Simulation summary

Calculations on a gold substitutional on zinc (Au(Zn)) in HgZnTe₂ in R3m, No. 160 (on 1 of 7 sublattice sites) with r2SCAN meta-GGA yield an energy of substitution of 1.41 eV.

With PBE+D3(BJ), we obtain for W₂Mo₂S₅Te₃ in Cm, No. 8 a reciprocal of the direction-averaged inverse hole effective mass of 1.207 m₀.

Calculations on the (110) facet of thorium orthosilicate in I4₁/amd, No. 141 (t_film = 7.6 Å) with r2SCAN meta-GGA yield a valence band maximum below the vacuum level of 7.24 eV.

Calculations on a bismuth substitutional on vanadium (Bi(V)) in VNb₂CN₂ in P6̄m2, No. 187 (on 1 of 4 sublattice sites) with SCAN yield an electronic density of states near the Fermi level (within about 0.4 eV) of 0.455 states/eV per atom.

Calculations on the (010) facet of IrGe in Pnma, No. 62 (t_film = 7.1 Å) with r2SCAN meta-GGA yield a vacuum work function of 4.75 eV.

Calculations on a zinc substitutional on aluminum (Zn(Al)) in Al₄As₃P in P4̄3m, No. 215 (on 1 of 16 sublattice sites) with PBE+U yield a computed largest gap near EF of 1.329 eV and a computed electronic gap between occupied and empty levels of 0.000 eV.

With DFT (PBEsol), we obtain for a vanadium substitutional on titanium in rhombohedral barium titanium oxide (-3% biaxial strain in the (0001) plane, 1/7 doping) an a-axis lattice constant of 5.488 Å, a lattice parameter c of 6.950 Å, a ⟨d⟩ from the doped site to its 6 NNs of 1.923 Å and a volume change per atom of -0.799 %.

Calculations on the (010) surface of HfMoP2 in Imm2 (5.1 Å film) with DFT (PBE) yield a vacuum work function of 4.33 eV.

With HSE06 hybrid DFT, we obtain for a tin substitutional on aluminum (Sn(Al)) in ScGa₂AlN₄ in P3m1, No. 156 (on 1 of 4 sublattice sites) (remark: doubtful) a net spin magnetisation per cell of 0.493 Bohr magnetons and a largest single-site spin moment (m_max) of 0.080 Bohr magnetons.

With PBEsol0, we obtain for an iron substitutional on indium (Fe(In)) in indium(III) arsenide (on 1 of 16 sublattice sites) a computed largest gap near EF of 0.997 eV, a computed electronic gap between occupied and empty levels of 0.997 eV and a largest single-site spin moment (m_max) of 3.632 Bohr magnetons. In experiments on undoped InAs (sphalerite, F-43m), the band gap is 0.36 eV (at Γ).

With DFT (PBE), we obtain for a tungsten substitutional on tantalum (W(Ta)) in VTaC₂ in I4₁/amd, No. 141 (on 1 of 8 sublattice sites) (remark: doubtful: it includes the strain energy of another functional's geometry) an energy of substitution of 1.31 eV.

Calculations on the (100) facet of polar orthorhombic hafnium dioxide in Pca2₁, No. 29 (t_film = 7.8 Å) with DFT (PBE) yield an electron affinity (EA) of 2.95 eV. In the lab, HfO2 (phase not stated) shows an electron affinity of 2.5 eV.

With PBE+D3, we obtain for La2AgCuSi2 in P-6m2 (remark: doubtful: it includes the strain energy of another functional's geometry) a formation energy from the elements of -0.56 eV/atom.

With r2SCAN meta-GGA, we obtain for Fe2P-type Pt₂Ge in P6̄2m, No. 189 a volume of 15.5 Å³ per atom.

With DFT (PBE), we obtain for the (001) facet of TiTa₂Si₆ in C222, No. 21 (t_film = 6.6 Å) an E_surf of 2.36 J/m2.

With DFT (PBEsol), we obtain for Nb₂CN in Pmmn, No. 59 an electronic density of states near the Fermi level (within about 0.2 eV) of 0.415 states/eV per atom.

Calculations on a (100) film of vanadium(IV) oxide (roughly 11 angstroms thick) with r2SCAN meta-GGA yield a vacuum work function of 5.96 eV.

Calculations on a tellurium substitutional on chlorine (Te(Cl)) in a sheet of lead dichloride (12.5% Te substitution) with HSE06 hybrid DFT yield a computed largest gap near EF of 2.331 eV, a computed electronic gap between occupied and empty levels of 0.636 eV, a net spin magnetisation per cell of 1 Bohr magnetons and a largest single-site spin moment (m_max) of 0.414 Bohr magnetons.

Calculations on 2H-SiC in P63mc with HSEsol yield a computed largest gap near EF of 3.088 eV and a computed electronic gap between occupied and empty levels of 3.088 eV. In the lab, it shows a band gap of 3.33 eV (2H, indirect, exciton gap).

With DFT (PBEsol), we obtain for a sheet of InTe in P-6m2 (2 layers) an electron affinity (EA) of 4.18 eV.

Calculations on GaAlAsSb in Pm, No. 6 with DFT (PBEsol) yield an a-axis lattice constant of 7.236 Å, a unit-cell parameter b of 4.179 Å and a lattice parameter c of 7.249 Å.

With PET-OMAD-S (machine-learned potential), we obtain for Si substituting for Ge in Ge in Ia-3 (1 in 32) an energy of substitution of 0.17 eV.

With PBE+D3(BJ), we obtain for the (100) facet of In₃P₂As in I4̄m2, No. 119 (t_film = 8.5 Å) (remark: doubtful: it includes the strain energy of another functional's geometry) an E_surf of 0.73 J/m2.

Calculations on an indium substitutional on rhenium (In(Re)) in MoReS₂Te₂ in Imm2, No. 44 (on 1 of 4 sublattice sites) with DFT (PBE) yield an energy of substitution of 1.13 eV.

With PET-OMat-S (machine-learned potential), we obtain for orthorhombic chromium monoboride a volume of 8.3 Å³ per atom. As measured, it has a volume of 8.50 Å³/atom (diffraction).

With r2SCAN meta-GGA, we obtain for a neutral tellurium antisite on the cadmium site (Te(Cd)) (next to 1 S, 1 Se and 2 Te) in Cd₄S₂SeTe in Pm, No. 6 (32-atom supercell) a computed largest gap near EF of 0.331 eV and a computed electronic gap between occupied and empty levels of 0.000 eV.

Calculations on Sn₂SiGeO₈ in Immm, No. 71 with DFT (PBE) yield a volume of 10.7 Å³ per atom.

With rev-vdW-DF2, we obtain for the (100) facet of Pd₂GeSi in Pmn2₁, No. 31 (t_film = 6.9 Å) an electronic density of states near the Fermi level (within about 0.2 eV) of 0.380 states/eV per atom.

With PET-OMat-S (machine-learned potential), we obtain for the (112̄0) facet of CdZnSSe in P3m1, No. 156 (t_film = 4.0 Å) an E_surf of 0.24 J/m2.

Calculations on the (010) surface of HfTiC in Cmmm (11.5 Å film) with r2SCAN meta-GGA yield a computed band gap of 0.00 eV.

With DFT (PBE), we obtain for Pt₃PdSi₄ in P2₁/m, No. 11 a volume of 15.3 Å³ per atom.

With DFT (PBEsol), we obtain for Cl substituting for O (site 2 of 3) in MgZn5O6 in P31m (1 in 18) an energy of substitution of 2.20 eV.